Computed values

DFT (PBE) run on Ga4In4P2Sb3As3 (space group C2, no. 5) finished: volume = 28.1 Å³ per atom
HSE06@PBE run on BeLiAs (space group P4/nmm, no. 129), (100) facet, 11.3 Å thick film finished: computed smallest direct gap = 2.309 eV
HSE03 run on LiH (space group Fm-3m), (110) surface, 4.2 Å film finished: ionization potential = 4.47 eV
SevenNet-l3i5 (machine-learned potential) run on CoMnBaAs2 (space group I-4m2, no. 119) (remark: without LO-TO splitting) finished: highest zone-center phonon frequency = 231 cm⁻¹
r2SCAN meta-GGA run on RuB2 (space group Pmmn) finished: density of states within about 0.4 eV of the Fermi level = 0.229 states/eV per atom
r2SCAN meta-GGA run on TaHfSi2 (space group P4/mmm, no. 123), neutral hafnium vacancy defect, 32-atom simulation cell finished: mean outward shift of the defect site's first shell of neighbours = -0.147 Å, largest shift of a host atom = 0.149 Å
HSE06@PBE run on scheelite-type YAsO4, (001) facet, 11.1 Å thick film finished: computed smallest direct gap = 5.834 eV
PBE+D3(BJ) run on Ga2TeSe (space group P3m1, no. 156) finished: hole mass (harmonic mean over directions) = 0.118 m_e
MACE-MPA-0 (machine-learned potential) run on cubic perovskite SrSiO3, neutral silicon vacancy defect, 40-atom cell, chemical potentials of the pure elements finished: formation energy = 10.45 eV
DFT (PBE) run on GaAl5P2As4 (space group Cm), neutral As interstitial, 36-atom cell, from the pure elements finished: formation energy = 3.42 eV
DFT (PBEsol) run on CrWCN (space group Pmm2), V substituting for Cr, 12.5% V finished: density of states within about 0.4 eV of the Fermi level = 0.374 states/eV per atom
rVV10 run on SnSb2Te4 (space group R-3m, no. 166), ultrathin sheet, 2L finished: ionization potential = 4.91 eV
HSE06 hybrid DFT run on ZnMgCd2Te4 (space group I-4, no. 82), cadmium-site copper (site 2 of 2), site fraction 1/8 (remark: doubtful) finished: net spin moment of the cell = 1 μB
revPBE run on fcc Pd, (001) facet, 11.7 Å thick film (remark: doubtful: it includes the strain energy of another functional's geometry) finished: surface energy = 1.37 J/m² [expt.: Pd (fcc, Fm-3m): mean surface energy = 2.1 J/m²]
DFT (PBEsol) run on NiCo (space group R-3m, no. 166), (11-20) facet, 6.1 Å thick film finished: density of states within about 0.2 eV of the Fermi level = 1.310 states/eV per atom, largest spin moment on one atom = 1.887 μB
PW91 run on 1T-NiTe2, neutral antisite nickel on the tellurium sublattice, supercell of 27 atoms, under nickel-rich conditions (remark: doubtful: it includes the strain energy of another functional's geometry) finished: formation energy = 2.39 eV
PET-OMAD-S (machine-learned potential) run on AlScN2 (space group P3m1, no. 156) finished: formation energy = -1.55 eV per atom
DFT (PBEsol) run on SiGe3N4O2 (space group P1, no. 1), neutral germanium vacancy defect (site 3 of 3), 30-atom simulation cell (remark: doubtful: the moment doesn't fit the electron count, so bands are partly filled on this k-mesh) finished: computed widest gap near the Fermi level = 2.460 eV, computed gap between filled and empty levels = 0.000 eV
DFT-LDA run on ZrTiNO (space group R3m), neutral Zr vacancy, 28-atom cell, from the pure elements (remark: doubtful: it includes the strain energy of another functional's geometry) finished: formation energy = 1.69 eV
BLYP run on Pb2SeTe (space group R-3m, no. 166), lead-site thallium, site fraction 1/14 (remark: doubtful: it includes the strain energy of another functional's geometry) finished: substitution energy = 0.86 eV
rigid-ion Morse (force field) run on Mg3ZnO4 (space group R-3m) finished: volume = 9.4 Å³ per atom
vdW-DF-cx run on WSSe (space group R3m, no. 160), ultrathin sheet, 2L (remark: doubtful) finished: ionization potential = 4.42 eV
r2SCAN meta-GGA run on Cd2Hg2SeTe3 (space group R3m) finished: formation energy = -0.39 eV per atom
PET-MAD-S 1.6 (machine-learned potential) run on Ti2SiGe (space group C2/m, no. 12) finished: formation energy = -0.51 eV per atom
rev-vdW-DF2 run on Mo2SeTe3 (space group P-6m2), Sb substituting for Se, 1 in 6 finished: substitution energy = 1.43 eV
PET-OMAD-S (machine-learned potential) run on SnPbO2 (space group R3m, no. 160), (11-20) facet, 3.8 Å thick film finished: surface energy = -0.06 J/m²
SevenNet-0+D3(BJ) (machine-learned potential) run on AlGa5P2As4 (space group Pm, no. 6), neutral antisite phosphorus on the arsenic sublattice (site 3 of 4), 24-atom cell, chemical potentials of the pure elements finished: formation energy = -0.23 eV
DFT-LDA run on orthorhombic SnSe (space group Pnma, no. 62), ultrathin sheet, 4L finished: ionization potential = 4.60 eV [expt.: SnSe (orthorhombic (GeS-type, Pnma)): ionisation energy = 4.92 eV ((100) face, XPS secondary cut-off)]
PET-OMat-S (machine-learned potential) run on chalcopyrite ZnGeP2 finished: formation energy = -0.23 eV per atom [expt.: formation enthalpy = -96.7 kJ/mol]
r2SCAN meta-GGA run on Ni2Co2WSi7 (space group R3m, no. 160) finished: density of states within about 0.4 eV of the Fermi level = 0.304 states/eV per atom
DFT (PBE) run on 2H-MoS2, neutral molybdenum vacancy defect, 24-atom simulation cell finished: net spin moment of the cell = 0.000 μB, largest spin moment on one atom = 0.000 μB
DFT (PBEsol) run on HgZnCd2Te4 (space group Cm, no. 8) finished: volume = 32.6 Å³ per atom